Calculated properties

RuAuF$_6$ (ruthenium gold fluoride) [P$\bar{3}$1c] / PBEsol / formation enthalpy -1.36 eV/atom
Ga$_3$Al$_2$N$_3$As$_2$ [C2], biaxially strained by +3% in the (001) plane / HSE12 / theoretical smallest valence-to-conduction band gap at the same k-point 2.139 eV
La2InO2 [I4/mmm], +1.6% biaxial strain in the (001) plane / HSEsol / density of states within about 0.2 eV of the Fermi energy 0.665 states/eV per atom / strain-induced change in total energy 4.498 meV per atom / average in-plane stress (tensile positive) 1.717 GPa
Sr$_4$Zn intermetallic [I4/mmm], biaxially strained by +2.4% in the (100) plane, cell otherwise fixed / r²SCAN / ⟨d$_{NN}$⟩ 3.684 Å / shortest Zn–neighbor distance in the first coordination shell 3.444 Å / longest Zn bond length in the first coordination shell 3.444 Å
ScTiHfN (scandium titanium hafnium nitride) [P$\bar{3}$m1] / LDA / density of states within about 0.2 eV of the Fermi energy 0.752 states/eV per atom
SiSb$_4$Te$_7$ [P$\bar{3}$m1], biaxially strained by -2.4% in the (0001) plane / rev-vdW-DF2 / average volume per atom 30.5 Å³ per atom
Co$_3$Zn$_2$Ge (cobalt zinc germanide) [P$\bar{3}$m1] / PBEsol / average volume per atom 11.3 Å³ per atom
ScFeSb (scandium iron antimonide) [P6$_3$mc], non-spin-polarized / LDA (remark: doubtful: it includes the strain energy of another functional's geometry) / energy relative to the ferromagnetically initialized state 4.71 meV per Fe atom
Cu$_2$GaAlSe$_4$ (copper gallium aluminum selenide) [Aem2], biaxially strained by +2.4% in the (001) plane / r²SCAN / longest Ga bond length in the first coordination shell 2.517 Å / perpendicular strain ε$_⊥$ along the (001) normal -2.920 %
W [Pm$\bar{3}$n], -2% [111] uniaxial strain / EAM (force field) / strain-induced change in total energy 4.428 meV per atom / σ (uniaxial, tension positive) -4.512 GPa
Co7Ga3 [C2/m] / PBEsol / average volume per atom 11.1 Å³ per atom
Sr$_2$SnPtO$_6$ (strontium tin platinum oxide) [Fm$\bar{3}$m] / r²SCAN (remark: doubtful: the gap is so narrow that the bands may be inverted) / directionally averaged hole effective mass (harmonic mean) 1.610 m0
Cr$_2$PdTe$_6$ (chromium palladium telluride) [P$\bar{3}$1m], at 8 GPa / PBEsol+SOC / net spin moment 0.54 μB per atom
AgSeO2F [P21/m] / PBEsol / theoretical smallest valence-to-conduction band gap at the same k-point 2.075 eV
TiBi [Pm-3m] / HSE06 / density of states within about 0.2 eV of the Fermi energy 0.939 states/eV per atom / average v$_F$ 5.258 10⁵ m/s
L12 Ru$_3$Nb, -1.2% [110] uniaxial strain / PBEsol+DMFT / theoretical energy gap 0.00 eV [expt.: unstrained Ru3Nb (phase not stated): band gap 0 eV (a metal, no gap)]
ZrPtSi (zirconium platinum silicide) [Pnma] / r²SCAN / unit-cell parameter a 6.632 Å / lattice parameter b 3.912 Å / unit-cell edge length c 7.564 Å / mass per unit volume 10.64 g/cc / ⟨d$_{NN}$⟩ 2.578 Å / shortest Pt–neighbor distance in the first coordination shell 2.484 Å [expt.: a = 6.597, b = 3.902, c = 7.539 Å (quoted from experiment, on the paper's own axes)]
CrRuP (chromium ruthenium phosphide) [Pnma], biaxially strained by +2.4% in the (001) plane, cell otherwise fixed / PBEsol+DMFT / theoretical energy gap 0.00 eV
CaAu$_3$Ni$_2$ intermetallic [P6/mmm] / r²SCAN / elastic tensor component C$_{33}$ 225.0 GPa / elastic tensor component C$_{44}$ 55.98 GPa / maximum site-projected spin moment 0.289 μB / ν$_H$ 0.321 / longitudinal wave speed c$_L$ in a polycrystal 4.064 km/s / speed of sound (shear waves, polycrystal) 2.086 km/s
Y$_2$Co$_6$Al$_3$B (yttrium cobalt aluminum boride) [P$\bar{6}$m2], -1% [0001] uniaxial strain / r²SCAN (remark: doubtful) / DOS spin polarization near E$_F$ -41.46 % / strain-induced change in total energy 0.806 meV per atom / σ (uniaxial, tension positive) -1.850 GPa
InGa4Al2Sb7 [R3m], -4.5% biaxial strain in the (0001) plane / r²SCAN / average volume per atom 28.0 Å³ per atom
Ba$_2$MnVO$_6$ (barium manganese vanadium oxide) [Fm$\bar{3}$m], at 10 GPa / PBEsol / net spin moment 0.21 μB per atom
ZrTa$_2$SnSe$_8$ (zirconium tantalum tin selenide) [P2/m] / r2SCAN+rVV10 / average volume per atom 24.7 Å³ per atom
Lu$_2$AlNbO$_7$ (lutetium aluminum niobium oxide) [Cm], biaxially strained by -0.8% in the (001) plane / LAK (remark: doubtful) / average electron effective mass 2.82 m0
NbRh intermetallic [Pmma] / N12 / average volume per atom 15.5 Å³ per atom [expt.: NbRh (P4/mmm): volume 15.38 Å³/atom (diffraction)]
Mg2ZrTiO6 [R3], -2.4% biaxial strain in the (11-20) plane / r²SCAN / strain-induced change in total energy 13.09 meV per atom / average in-plane stress (tensile positive) -8.058 GPa
FeCuCl$_3$I [P1] / r2SCANh (remark: not the ground state) / maximum site-projected spin moment 3.867 μB
ZrPt$_8$ intermetallic [I4/mmm] / PBEsol / formation enthalpy -0.51 eV/atom
La$_2$NiPdZn intermetallic [Imm2] / optB86b-vdW / density of states within about 0.2 eV of the Fermi energy 0.810 states/eV per atom
Ge2MgS2Te [P-3m1] / MACE-MPA-0 (machine-learned potential) / formation enthalpy -0.48 eV/atom
Ni$_4$Pd$_3$ intermetallic [I4/mmm], in the unit cell of Ni$_4$Ag$_3$ / HSE06 / density of states within about 0.2 eV of the Fermi energy 0.405 states/eV per atom / DOS spin polarization near E$_F$ -46.77 % / maximum site-projected spin moment 1.096 μB
MgHfN$_2$ (magnesium hafnium nitride) [I4$_1$/amd] / r²SCAN / unit-cell parameter a 4.406 Å / unit-cell edge length c 9.118 Å / mass per unit volume 8.662 g/cc / ⟨d$_{NN}$⟩ 2.190 Å